First-principles data

Mn$_{4}$Rh$_{4}$CoIr$_{3}$Si$_{4}$ (P-43m)
functional: PBEsol+DMFT
theoretical bandgap energy: 0.00 eV

palladium cobalt nickel boride PdCoNi$_{2}$B$_{4}$ (Pm)
functional: GGA-PBEsol
mean distance between the palladium site and the 7 closest atoms: 2.266 Å

SrFeBi2O6 (R3)
functional: PET-OMat-S (machine-learned potential)
C$_{44}$: 46.92 GPa
Poisson's ratio (Hill): 0.339
speed of sound (longitudinal, polycrystalline): 4.685 km s⁻¹
transverse sound velocity v$_{t}$ of the polycrystalline aggregate: 2.314 km s⁻¹
elastic-constant Debye temperature T$_{D}$: 312.3 K

Ag$_{8}$In$_{3}$Sn intermetallic (R3m), +2% [0001] uniaxial strain
functional: r²SCAN
mean transverse strain ε$_{trans}$: -0.596 %

FePbTeO$_{6}$ (P-31c)
functional: PET-OMat-S (machine-learned potential)
remark: doubtful: it relaxed to a cell whose proportions differ from the given one's by over 8%
volume per atom: 13.6 Å3/atom

LaNiO$_{6}$Cl (P312)
functional: CHGNet 0.3.0 (machine-learned potential)
remark: not the ground state; without LO-TO splitting
highest optical phonon frequency at Γ: 785 cm^-1

Ga3Al5N7P (P3m1)
functional: LDA
remark: doubtful: it includes the strain energy of another functional's geometry
formation enthalpy: -1.08 eV atom⁻¹

Cd5SnSe4Te2 (Pmm2), on the lattice of Hg5SnSe4Te2
functional: r²SCAN
average nearest-neighbor distance: 2.931 Å
mean distance between the cadmium site and the 6 closest atoms: 2.994 Å

L12 TiPd3 (Pm-3m), -3% biaxial strain in the (111) plane
functional: HSE
theoretical bandgap energy: 0.00 eV

MgZrPd$_{2}$ intermetallic (P4/mmm)
functional: HSE
remark: doubtful
compression modulus: 94 GPa

Co$_{2}$PtNi intermetallic (Pmmm)
functional: PET-OMat-S (machine-learned potential)
Voigt–Reuss–Hill shear modulus: 94.54 GPa
Young's modulus (Voigt–Reuss–Hill average): 241.4 GPa
Poisson's ratio (Hill): 0.277
speed of sound (longitudinal, polycrystalline): 4.924 km s⁻¹
transverse sound velocity v$_{t}$ of the polycrystalline aggregate: 2.736 km s⁻¹
elastic-constant Debye temperature T$_{D}$: 393.9 K

potassium sodium tantalum oxide K$_{2}$NaTa$_{3}$O$_{9}$ (P-3m1), biaxial ε$_{∥}$ = -0.8%, (0001) plane
functional: GGA-PBEsol
strain energy per atom: 1.974 meV/atom
average in-plane stress (σ$_{xx}$ + σ$_{yy}$)/2 (tensile > 0): -2.826 GPa

CuPt-ordered In2AsSb (R3m), at 4 GPa
functional: GGA-PBEsol
DOS within ~0.2 eV of E$_{F}$: 0.031 states/eV per atom

X2 phase Y$_{2}$SiO$_{5}$, biaxial ε$_{∥}$ = +1%, (010) plane
functional: PET-MAD-S 1.6 (machine-learned potential)
strain energy per atom: 2.131 meV/atom
average in-plane stress (σ$_{xx}$ + σ$_{yy}$)/2 (tensile > 0): 2.482 GPa

C$_{11}$H$_{20}$N$_{2}$O$_{3}$ (P1)
functional: r2SCAN+D4
remark: doubtful: the cell isn't fully relaxed
volume per atom: 8.2 Å3/atom
experiment: volume = 8.64 Å³/atom (298 K, diffraction)

Hf$_{2}$VS$_{5}$Te (P3m1)
functional: rVV10
formation enthalpy: -1.23 eV atom⁻¹

RhCo$_{6}$Pt intermetallic (P-6m2)
functional: HSE
DOS within ~0.2 eV of E$_{F}$: 0.331 states/eV per atom
near-E$_{F}$ spin polarization: -43.33 %
maximum site-projected spin moment: 2.189 Bohr magnetons

ordered VS$_{0.5}$Se$_{1.5}$ (Pmn2$_{1}$), in the unit cell of Sn$_{2}$SSe$_{3}$
functional: PBEsol+DMFT
long-time d-shell moment in the paramagnet (maximum over sites): 1.611 Bohr magnetons
largest instantaneous d-shell magnetic moment: 2.237 Bohr magnetons
quasiparticle mass enhancement factor m*/m$_{b}$: 3.030

Ca$_{2}$LaPt$_{2}$PdGa$_{3}$ (Amm2)
functional: r²SCAN
DOS within ~0.2 eV of E$_{F}$: 0.484 states/eV per atom

Cd2Mg4S5Se (P3m1)
functional: GGA-PBEsol
orientationally averaged effective hole mass (harmonic average): 0.439 mₑ

ordered Mg$_{0.5}$Cd$_{0.5}$S (P-4m2)
functional: GGA-PBEsol
C$_{33}$: 69.98 GPa
C$_{44}$: 26.41 GPa
Poisson's ratio (Hill): 0.366
speed of sound (longitudinal, polycrystalline): 4.857 km s⁻¹
transverse sound velocity v$_{t}$ of the polycrystalline aggregate: 2.236 km s⁻¹
elastic-constant Debye temperature T$_{D}$: 261.7 K

Co$_{7}$Ir intermetallic (P4/mmm)
functional: LDA
magnetic moment: 1.51 μ_B/atom

AuAg intermetallic (P2$_{1}$/m)
functional: optPBE-vdW
volume per atom: 18.1 Å3/atom

nickel magnesium arsenide NiMgAs (F-43m), in the unit cell of NiZnAs
functional: HSE
theoretical bandgap energy: 0.00 eV